DFT results

Calculations on CdK2GeSe2S2 (Fmm2, No. 42) with r²SCANh yield a calculated band gap of 3.13 eV. Calculations on Re2CrMgLi2B6P12 (Cmc21, No. 36) with hybrid DFT (HSE06) yield a calculated band gap of 1.27 eV. Calculations on AgGeSbSe3 (Cc, No. 9) with an optimally tuned hybrid with spin-orbit coupling yield a calculated band gap of 1.18 eV. Calculations on NbTlO2F2 (Cm, No. 8) with r²SCAN+rVV10 yield a calculated band gap of 3.26 eV. Calculations on HfSc2O5 (Cmcm, No. 63) with hybrid DFT (HSE06) yield a calculated band gap of 6.58 eV. Calculations on TaCsF6 (R-3, No. 148) with r²SCAN+rVV10 yield a calculated band gap of 7.12 eV. Calculations on Ti3Ni5O12 (R-3, No. 148) with r²SCAN+U yield a calculated band gap of 0.90 eV. With hybrid DFT (HSE06), we obtain for Ir2Ba3O9 (P63/mmc, No. 194) a calculated band gap of 2.19 eV. Calculations on Bi2PTe3I2Br (Cm, No. 8) with hybrid DFT (HSE06) yield a calculated band gap of 1.43 eV. Calculations on KZr11N12 (P-3m1) with DFT (r2SCAN) yield a calculated band gap of 0.00 eV. With hybrid DFT (HSE06), we obtain for CaSnC2O6 (R-3, No. 148) a calculated band gap of 4.79 eV. With hybrid DFT (HSE06), we obtain for ordered InTe0.5Se0.5 (R3m, No. 160) a calculated band gap of 0.80 eV. Calculations on Be4MgS5 (P21, No. 4) with hybrid DFT (HSE06) yield a calculated band gap of 4.92 eV. Calculations on GaZnCd2Si2As5S (P1, No. 1) with HSEsol yield a calculated band gap of 1.63 eV. Calculations on Ta2Li2OSF8 (P4/n, No. 85) with r²SCANh yield a calculated band gap of 4.48 eV. Calculations on SnZrTl3Se4I (P21, No. 4) with hybrid DFT (HSE06) yield a calculated band gap of 1.80 eV. Calculations on Al2BiSbP2TeS8 (P1, No. 1) with hybrid DFT (HSE06) yield a calculated band gap of 0.47 eV. Calculations on Cd2BaAs2 (I4/mmm, No. 139) with HSEsol yield a calculated band gap of 0.27 eV. When Cd2BaAs2 (P-3m1) is measured, the band gap is 0.73 eV (powder, photoluminescence). Calculations on Zn3As2 (C2/c, No. 15) with DFT (r2SCAN) yield a calculated band gap of 0.00 eV. Experiment gives Zn3As2 (α) a band gap of 0.93 eV (298 K). With hybrid DFT (HSE06), we obtain for Sn2MgTe3 (P-3m1, No. 164) (remark: without spin-orbit coupling) a calculated band gap of 0.05 eV. Calculations on AuRb2As (Cmcm, No. 63) with hybrid DFT (HSE06) yield a calculated band gap of 1.56 eV. With DFT (r2SCAN), we obtain for AlCl3 (I4132) a calculated band gap of 5.91 eV. Calculations on CoMo2 (I4/mcm, No. 140) with DFT-PBEsol yield a calculated band gap of 0.00 eV. With hybrid DFT (HSE06), we obtain for SiS (Cmc21, No. 36) a calculated band gap of 0.83 eV.